First-principles data

Crystal, Space group, System, Functional, Result, measured
hexagonal ordered Ta0.5Nb0.5N, P-6m2, -, vdW-DF-cx, volume per atom 11 Å³ per atom, -
orthorhombic AuCuIn8 intermetallic, C222, -, MACE-MPA-0 (machine-learned potential), formation energy -0.1 eV/atom, -
2H-CuGaO2, P63/mmc, -, PBEsol, static dielectric constant κ 10, -
hexagonal WCu5 intermetallic, P6_322, at 6 GPa, PBE, D(E) averaged from about 0.4 eV below to about 0.4 eV above E_F 0.664 states/eV per atom, -
trigonal GeBi4Te7, P-3m1, -, vdW-DF-cx, calculated band gap E_g 0.4 eV, "band gap 0.21 eV (powder, temperature dependence of resistivity in the intrinsic region)"
KNbO3, Pm-3m, -, rev-vdW-DF2, m_e* 0.38 m_0, -
trigonal niobium molybdenum nitride (NbMoN), P3m1, -, SevenNet-l3i5 (machine-learned potential), G_VRH 57.45 GPa; E_VRH 158.4 GPa; elastic constant C11 275.0 GPa; elastic constant C12 143.3 GPa; elastic constant C13 207.9 GPa; elastic constant C33 372.1 GPa, -
rhombohedral yttrium aluminum nitride (YAl4N5), R-3m, +1% biaxial strain in the (10-10) plane, PBE, volume per atom 10 Å³ per atom, -